Simulation summary

* C$_{10}$H$_{22}$Cl$_4$Se$_2$Sn (space group C2/c): MACE-MPA-0+D3(BJ) (machine-learned potential) V/N 12.7 Å³ per atom [measured: volume = 11.67 Å³/atom (120 K, diffraction)]
* Hg$_3$Zn$_3$SSe$_5$ (space group P3m1): vdW-DF-cx V/N 26.1 Å³ per atom
* MgSn$_2$O$_3$ (space group C2/m): HSE06+D3 computed min. direct gap 2.824 eV, hole conductivity effective mass (directional harmonic mean) 1.182 m₀
* PbB$_2$S$_4$ (space group I422), on the lattice of PbB2Se4: TASK (remark: doubtful) electron effective mass m* 0.57 m₀
* CoPd4Zn (space group P4/mmm), at 3 GPa: LDA V/N 13.1 Å³ per atom
* YCoGa$_5$ (space group P4/mmm): LDA formation energy per atom -0.54 eV per atom
* Ru$_3$Ir$_2$NiAl$_2$ (space group P4/mmm): PBEsol+DMFT maximum dynamically screened moment of a d shell in the paramagnetic state 0.141 Bohr magnetons, max. instantaneous d moment 1.586 Bohr magnetons, effective mass enhancement 1.130
* LaSmRh$_4$Si$_4$ (space group Cmmm), +0.5% biaxial strain in the (010) plane: PBEsol DOS within ~0.2 eV of E$_F$ 1.276 states/eV per atom, spin polarisation of the electronic states near the Fermi level 64.48 %, mean biaxial stress (tension positive) 1.468 GPa